Computed values

Ge₃C (space group Imm2, #44) by LDA (remark: doubtful: it includes the strain energy of another functional's geometry) → heat of formation 0.66 eV per atom
HfSiC₂ (space group P6₃mc, #186) by r2SCAN → lowest zone-centre optic mode frequency (negative when imaginary) 51.27 cm^-1
half-Heusler titanium cobalt antimonide, -2% uniaxial strain along [110] by r2SCAN (remark: without LO-TO splitting) → ω_max(Γ) 271 cm^-1 [lab value: unstrained TiCoSb (half-Heusler, F-43m): highest zone-centre phonon 264 cm⁻¹ (300 K, Raman spectroscopy)]
Ti₂Si (space group I4/mcm, #140) by r2SCAN → basal-plane resistivity due to electron-phonon scattering at room temperature 34.94 μΩ·cm, phonon-limited resistivity along the c axis at room temperature 17.66 μΩ·cm, total EPC strength λ 0.236, electron mean free path (EMFP) at room temperature 8.758 nm
Al4Se4BrClI2 (space group P1), on the lattice of Al4Te4BrClI2 by SCAN0 → calculated bandgap energy 3.69 eV
BaCa₄Cd (space group P4/mmm, #123), +1.5% biaxial strain in the (001) plane by HSEsol → calculated bandgap energy 0.00 eV
Ti2Te5Se (space group Pm) by r2SCAN+D3(BJ) → V/N 26.0 Å³/atom
TaSi (space group P6̄m2, #187) by r2SCAN+D3(BJ)-ATM → calculated bandgap energy 0.00 eV
NdInOSe₂ (space group P4/nmm, #129) by BEEF-vdW → magnetic moment per atom 0.60 μB/atom
KNaCdTe₂ (space group I4̄m2, #119) by PBEsol (remark: doubtful) → mean electronic dielectric constant ε_∞ 6.715, isotropically averaged refractive index n(λ → ∞) 2.591
Mo₃CuAl₂ (space group Amm2, #38) by r2SCAN (remark: doubtful: it relaxed to a cell whose proportions differ from the given one's by over 8%) → V/N 14.7 Å³/atom
CaMgAu₂Al (space group F222, #22) by HSE06 → average DOS within approximately ±0.4 eV of the Fermi level 0.396 states/eV per atom
Sc3W2Se (space group Immm) by r2SCAN → heat of formation 0.15 eV per atom
SrCaAgP (space group F-43m) by r2SCAN (remark: without LO-TO splitting) → ω_max(Γ) 161 cm^-1
LaPtIn3 (space group I4mm), +2% biaxial strain in the (001) plane, other dimensions held by HSE06 → calculated bandgap energy 0.00 eV
Sc₃O₄Br (space group P4/mmm, #123) by PBEsol (remark: doubtful: the cell is unstable against strain in DFT) → C11 228.2 GPa, C12 92.61 GPa, C13 19.24 GPa, C33 108.3 GPa, C44 -13.52 GPa
CaCuAl (space group I4/mmm, #139) by PET-OMat-S (machine-learned potential) → VRH shear modulus G 27.04 GPa, VRH-averaged elastic modulus E 68.08 GPa, relative energy E_rel (reference: P6̄2m structure) 24.95 meV atom⁻¹, polycrystalline Poisson's ratio ν (Hill average) 0.259, polycrystalline longitudinal sound velocity 4.997 km s⁻¹, transverse elastic wave velocity in the polycrystal 2.850 km s⁻¹
wurtzite-derived Mg₂SbN₃ by r2SCAN → V/N 13.5 Å³/atom
LiCa₂PO (space group P4/mmm, #123) by PBEsol → electron effective mass 0.18 m0
anatase hafnium(IV) oxide by r2SCAN (remark: doubtful: two programs disagree under PBEsol) → κ_l,avg (300 K) 18.81 W/(m K), κ_L perpendicular to c at room temperature 23.25 W/(m K), phonon thermal conductivity along the c-axis at room temperature 9.930 W/(m K), orientation-averaged phonon thermal conductivity at room temperature for isotopically pure material 18.89 W/(m K) [lab value: HfO2 (monoclinic, P21/c): thermal conductivity 1.14 W/(m K); HfO2 (phase not stated): thermal conductivity 1.73 W/(m K) (ceramic)]
WRu2Ag (space group Cmcm), on the lattice of WRu2Ir by r2SCAN → intrinsic resistivity at 300 K 56.4 μΩ·cm
BeZn₄Se₅ (space group R3m, #160) by PBEsol → electron effective mass 0.12 m0
Ba2SrLa3Ca6 (space group I4mm), +3% biaxial strain in the (110) plane, other dimensions held by r2SCAN (remark: without LO-TO splitting) → ω_max(Γ) 148 cm^-1
Ir2B (space group P63/mmc) by r2SCAN → average DOS within approximately ±0.2 eV of the Fermi level 0.610 states/eV per atom, directionally averaged bare plasma frequency 7.624 eV, ab-plane unscreened plasma frequency 8.251 eV, bare c-axis plasma frequency ω_p,c 6.182 eV, product of resistivity and electron mean free path, averaged over directions 6.026 10⁻¹⁶ Ω m², bulk resistivity × MFP, basal plane 5.287 10⁻¹⁶ Ω m²
Ac3LuO4Se2 (space group Cm) by r2SCAN → electron effective mass 0.44 m0
Ca₂Cu₄Te₃Se (space group Cm, #8), at 3 GPa by HSE06 (remark: without LO-TO splitting) → ω_max(Γ) 220 cm^-1
ScGaAl2N4 (space group Pmm2), +1% biaxial strain in the (001) plane by PET-OMAD-S (machine-learned potential) → V/N 11.7 Å³/atom
VWCuPt (space group Pmmm, #47) by HSE12s (remark: without LO-TO splitting) → ω_max(Γ) 254 cm^-1
Rh₂PtCu₃ (space group Amm2, #38) by PBEsol → V/N 12.8 Å³/atom
MgMn₂O₃ (space group C2/m, #12) by WC → magnetic moment per atom 0.00 μB/atom
Mg₃Hg₅S₆Se₂ (space group P3m1, #156) by r2SCAN → crystallographic density D_x 5.772 g/cm3, mean distance to the closest neighbouring atom 2.530 angstrom, cell length a 4.167 angstrom, cell parameter along the c axis 27.29 angstrom, average Mg-site bond length (4 nearest neighbors) 2.517 angstrom
HfVSe₂Te₂ (space group P3̄m1, #164) by LDA → V/N 22.6 Å³/atom